monoclinic Ba$_2$Au$_6$AlTl$_5$ (#6) by PET-MAD-S 1.6 (machine-learned potential) => lowest optical phonon at the zone centre (negative if imaginary) 26.38 cm⁻¹
tetragonal Ti$_2$MnRh$_2$AuGa$_2$ (#115) by DFT-PBEsol => bulk modulus 199 GPa
tetragonal Pd$_5$Zn (#123) by PET-OMAD-S (machine-learned potential) => shear modulus (Hill average) 50.12 GPa, Young's modulus (Hill average) 137.8 GPa, elastic constant C11 250.2 GPa, elastic constant C12 122.6 GPa, elastic constant C13 171.1 GPa, elastic constant C33 216.2 GPa
monoclinic KAuCdTe$_2$ (#13) by mBEEF (remark: doubtful: it relaxed to a cell whose proportions differ from the given one's by over 8%) => volume 36 Å³ per atom
BaZnO2 (P4/nmm) by DFT-r2SCAN => formation energy -2.3 eV per atom
monoclinic Hf$_2$PtSe$_3$Te$_3$ (#8) by r2SCAN+D3(BJ) => calculated smallest direct gap 0.603 eV
monoclinic ThSnTe$_3$ (#11) by MACE-MPA-0 (machine-learned potential) => formation energy -0.9 eV per atom
triclinic C$_5$H$_{10}$N$_{10}$O$_2$ (#2), under an applied pressure of 2 GPa by rVV10 => volume 9 Å³ per atom; vs measured: C5H10N10O2 (P-1) at ambient pressure: volume = 10.41 Å³/atom (100 K, diffraction)
orthorhombic Ta$_5$Pb (#65) by DFT-HSE06 => bulk modulus 191 GPa
rhombohedral PbB$_2$ZrO$_6$ (#148) by DFT-PBEsol => elastic Debye temperature 411.9 K
LaBi2O4Cl (P4/mmm), +1% biaxial strain in the (001) plane by HISS => electron effective mass 0.31 electron masses
tetragonal Ti$_4$CuNi (#123) by HISS => lowest optical phonon at the zone centre (negative if imaginary) 101.8 cm⁻¹
CoPd3 (Pmmn), spins 90° spiral by AM05 => magnetic moment 0.0 μB per atom; vs measured: CoPd3 (phase not stated): saturation moment per atom = 0.84 μB
Cu2InMnSe4 (I-42m) by AM05 => magnetic moment 0.5 μB per atom
rhombohedral MgTi$_3$Ni$_4$ (#166) by SevenNet-0 (machine-learned potential) => formation energy -0.4 eV per atom
Cs2NiF6 (Fm-3m) by vdW-DF => volume 20 Å³ per atom